{"formula": "anti-CdCl2-type Cs2O", "sg": "R-3m, no. 166", "experimental value": "band gap = 2.0 eV (n-type)", "xc": "HSE06", "calculated band gap [eV]": 1.9}
{"formula": "Nb4CN3", "sg": "Pmmm", "xc": "SevenNet-0 (machine-learned potential)", "volume [Å³/atom]": 11}
{"formula": "La2CoTiO6 (lanthanum cobalt titanium oxide)", "sg": "P4/mmm, no. 123", "xc": "CHGNet 0.3.0 (machine-learned potential)", "lowest optical phonon at the zone centre (negative if imaginary) [cm⁻¹]": -62.36}
{"formula": "wurtzite InSb", "sg": "P6_3mc, no. 186", "case": "ε_biax = -0.5% in the (0001) plane", "xc": "PBEsol", "strain normal to the (0001) plane [%]": 0.266}
{"formula": "BiCl3 (bismuth chloride)", "case": "two-dimensional crystal, -2.4% in-plane biaxial strain", "xc": "PBEsol+D3", "calculated band gap [eV]": 3.4}
{"formula": "cassiterite (SnO2)", "experimental value": "band gap = 3.5 eV (n-type electrode)", "xc": "HSE06@PBE", "calculated smallest direct gap [eV]": 2.718}
{"formula": "CoPt3Ge2Si2", "sg": "Pm", "case": "on the lattice of CoNi3Ge2Si2", "xc": "WC", "density of states within about 0.2 eV of the Fermi level [states/eV per atom]": 0.233}
{"formula": "Mn-Co-Ni compound MnCoNi6", "sg": "Pmm2, no. 25", "case": "+2% strain along the [010] axis, no transverse cell relaxation", "xc": "MEAM (force field)", "energy relative to the unstrained cell [meV/atom]": 4.014, "uniaxial stress, positive in tension [GPa]": 5.562}
{"formula": "AlGaAs2", "sg": "P3m1", "case": "on the lattice of AlGaP2", "xc": "PBEsol", "calculated smallest direct gap [eV]": 1.222}
{"formula": "Pb2Sn2S3Se", "sg": "Pm", "case": "+3% shear strain between [010] and [100]", "xc": "HSE06", "remark": "doubtful: the step to a band edge, which was taken from another method's bands, may not hold here", "calculated band gap [eV]": 0.0}
{"formula": "AlIn2As2Sb", "sg": "Imm2, no. 44", "xc": "PBE", "formation energy [eV/atom]": -0.2}
{"formula": "Hg6S4SeTe", "sg": "P3m1, no. 156", "xc": "MACE-MPA-0 (machine-learned potential)", "volume [Å³/atom]": 29}
{"formula": "B2 CoFe", "sg": "Pm-3m", "case": "at 4.5 GPa", "experimental value": "CoFe (Pm-3m) at ambient pressure: volume = 11.66 Å³/atom (diffraction)", "xc": "SevenNet-0 (machine-learned potential)", "volume [Å³/atom]": 10}
{"formula": "CuInO2 (copper indium oxide)", "sg": "Pna2_1, no. 33", "xc": "PBE", "density [g/cm³]": 4.888, "mean distance to the nearest neighbour [Å]": 1.894, "lattice constant a [Å]": 6.703, "lattice constant b [Å]": 6.592, "lattice constant c [Å]": 6.469, "shortest distance from Cu to another atom [Å]": 1.832}
{"formula": "YTaO4", "sg": "P-4m2", "case": "at 4.5 GPa", "xc": "PBE", "remark": "doubtful", "electron effective mass [m_e]": 0.67}
{"formula": "TaNbO4 (tantalum niobium oxide)", "sg": "P-42_1m, no. 113", "xc": "PBEsol", "density of states within about 0.4 eV of the Fermi level [states/eV per atom]": 0.440}
{"formula": "TaTiSi2 (tantalum titanium silicide)", "sg": "Cmmm, no. 65", "xc": "LDA (VWN)", "calculated band gap [eV]": 0.0}
{"formula": "Ta-Nb-Mo compound TaNbMo2", "sg": "Imm2, no. 44", "xc": "PET-OMat-S (machine-learned potential)", "remark": "without LO-TO splitting", "highest zone-center phonon [cm-1]": 244}
{"formula": "HfSiGe2", "sg": "P-4m2, no. 115", "xc": "PBE", "formation energy [eV/atom]": 0.4}
{"formula": "HfCo3Si4 (hafnium cobalt silicide)", "sg": "Pm, no. 6", "xc": "MACE-MPA-0 (machine-learned potential)", "lowest optical phonon at the zone centre (negative if imaginary) [cm⁻¹]": 83.47}
{"formula": "Mn-Fe-Pd-Ni compound MnFePdNi5", "sg": "P4/mmm, no. 123", "case": "ε_biax = -0.8% in the (100) plane", "xc": "MACE-MPA-0 (machine-learned potential)", "volume [Å³/atom]": 12}
{"formula": "TiO2 (titanium oxide)", "sg": "P3_221, no. 154", "case": "ε_biax = +2.4% in the (0001) plane", "xc": "PET-OMAD-S (machine-learned potential)", "energy relative to the unstrained cell [meV/atom]": 4.654, "mean in-plane stress, positive in tension [GPa]": 1.663}
{"formula": "TaAs2 (tantalum arsenide)", "sg": "I4/mmm, no. 139", "case": "in the unit cell of WAs2", "xc": "LDA (VWN)+SOC", "density of states within about 0.2 eV of the Fermi level [states/eV per atom]": 0.706}
{"formula": "Sn3TiS4Se4", "sg": "Cm, no. 8", "xc": "PBEsol", "formation energy [eV/atom]": -0.6}